NbAg<sub>5</sub>Sn<sub>2</sub> (Pmm2)
functional: MACE-MPA-0 (machine-learned potential)
remark: without LO-TO splitting
highest optical phonon frequency at Γ: 157 cm^-1

Al3PAs2 (P3m1), +1% biaxial strain in the (11-20) plane
functional: PBE
volume: 22.9 Å³/atom

VSe<sub>2</sub> (Pa-3)
functional: PBE+D3(BJ)
formation energy per atom: -0.50 eV/atom

rhombohedral HgGeO₃ (R32)
functional: SevenNet-l3i5 (machine-learned potential)
volume: 12.2 Å³/atom

Ga<sub>3</sub>AlN<sub>2</sub>As<sub>2</sub> (Cmm2), (001) plane strained biaxially by -1%
functional: PBEsol
density of electronic states g(E) within roughly 0.2 eV on either side of the Fermi level: 0.151 states/eV per atom
strain energy: 1.334 meV/atom
average in-plane normal stress (+ tensile, − compressive): -1.320 GPa

2H-WSe<sub>2</sub>, +2% biaxial strain parallel to (0001), zero out-of-plane strain
functional: PBE+D3(BJ)
wavenumber of the lowest-lying optical phonon at the Brillouin zone centre (negative if imaginary): 24.00 cm^-1

ordered TiS<sub>1.5</sub>Se<sub>0.5</sub>, sheet, uniaxial strain of +1% parallel to the shortest primitive vector
functional: LDA
computed lowest direct bandgap: 0.477 eV

La<sub>2</sub>FeAlO<sub>6</sub> (I4/m), (110) plane strained biaxially by -3%
functional: PBE
cell length c: 7.525 Å

Mn<sub>3</sub>Si (Pm-3m)
functional: PBEsol
density of electronic states g(E) within roughly 0.2 eV on either side of the Fermi level: 1.010 states/eV per atom
average electron speed at the Fermi level: 1.993 10⁵ m/s
near-E<sub>F</sub> spin polarization: 63.86 %
arithmetic mean of the Voigt and Reuss shear moduli: 75.82 GPa
VRH-averaged elastic modulus E: 205.4 GPa
stiffness matrix element C11: 265.7 GPa

Ti<sub>4</sub>C<sub>3</sub>N (Pm-3m)
functional: PBE
remark: doubtful: it includes the strain energy of another functional's geometry
formation energy per atom: -1.15 eV/atom

In<sub>2</sub>NCl (R3m)
functional: PET-OMAD-S+D3(BJ) (machine-learned potential)
wavenumber of the lowest-lying optical phonon at the Brillouin zone centre (negative if imaginary): -33.33 cm^-1

Li<sub>4</sub>AgF<sub>5</sub> (R-3m), (0001) plane strained biaxially by +2%
functional: PBE
volume: 9.9 Å³/atom

NbMoAs4 (Cm), +2.4% uniaxial strain along [010], other dimensions held
functional: PBEsol
computed electronic band gap: 0.00 eV

PtNi<sub>3</sub>Cu<sub>2</sub>Al<sub>4</sub> (P3m1)
functional: r2SCAN
remark: doubtful: it includes the strain energy of another functional's geometry
formation energy per atom: -0.46 eV/atom

SrZrO<sub>3</sub> (Amm2)
functional: HSE06@PBE
computed lowest direct bandgap: 5.710 eV

Sc<sub>2</sub>AlGa<sub>3</sub>N<sub>6</sub> (Cm)
functional: PBE0+D3(BJ)
computed lowest direct bandgap: 3.818 eV

SnSSe, sheet, uniaxial strain of +2.4% parallel to the shortest primitive vector
functional: PBEsol+SOC
remark: doubtful
electron affinity χ: 5.61 eV

ordered Ge<sub>0.5</sub>Si<sub>2.5</sub>N<sub>4</sub> (R-3m), (0001) plane strained biaxially by +2.4%
functional: GFN1-xTB (tight binding)
computed electronic band gap: 1.66 eV

hexagonal Ge<sub>2</sub>Sb<sub>2</sub>Te<sub>5</sub>, -1% axial strain in the [1-100] direction
functional: rev-vdW-DF2
volume: 30.0 Å³/atom

Na3LiI4 (P-43m)
functional: vdW-DF
average electron effective mass: 0.36 m₀

GeS, sheet
functional: PBEsol
ionization potential (IP): 4.57 eV

LiAgF<sub>2</sub> (I-42d)
functional: PBE
formation energy per atom: -1.92 eV/atom

ZrCl4 (P2/c), -4.5% uniaxial strain along [010]
functional: PBE+D3(BJ)
total (electronic + ionic) dielectric constant: 6.4

CuF2, sheet, +1.2% biaxial strain in its plane
functional: PBEsol+U
total magnetic moment per atom: 0.33 μB per atom

Ba<sub>2</sub>SrTi<sub>3</sub>O<sub>9</sub> (Pmm2), -1% axial strain in the [010] direction
functional: PBE0
computed electronic band gap: 4.07 eV

Ba2ZrTiO6 (P4/mmm), -2% biaxial strain in the (110) plane
functional: r2SCAN
remark: doubtful
hole effective mass m<sub>h</sub>* harmonically averaged over directions: 1.344 m₀

LiAu (Pm-3m), on the lattice of LiHg
functional: MACE-MPA-0 (machine-learned potential)
stiffness matrix element C11: 12.09 GPa
stiffness matrix element C12: 21.63 GPa
stiffness matrix element C44: 22.76 GPa

β-SiC, (001) plane strained biaxially by +1%
functional: EDIP (force field)
strain energy: 2.758 meV/atom
average in-plane normal stress (+ tensile, − compressive): 4.184 GPa

ordered Sc<sub>0.5</sub>In<sub>0.5</sub>N (P4/mmm), at 4.5 gigapascals
functional: GW (G0W0 from LDA)
computed lowest direct bandgap: 1.602 eV

wurtzite AlSb (P63mc), -1.5% biaxial strain in the (0001) plane
functional: PBEsol
remark: doubtful
total (electronic + ionic) dielectric constant: 12.8
measured: unstrained AlSb (F-43m): static permittivity 11.21 (300 K, from infrared measurement)

Hg<sub>2</sub>TeO<sub>3</sub> (Pma2), at 1 gigapascals
functional: MACE-MPA-0+D3(BJ) (machine-learned potential)
remark: doubtful: it relaxed to a cell whose proportions differ from the given one's by over 8%
volume: 17.9 Å³/atom
measured: Hg2TeO3 (Pma2) at ambient pressure: volume 19.69 Å³/atom (diffraction)

TiRuWN<sub>3</sub> (Pm), in the unit cell of TiTaWN<sub>3</sub>
functional: r2SCAN
density of electronic states g(E) within roughly 0.4 eV on either side of the Fermi level: 0.413 states/eV per atom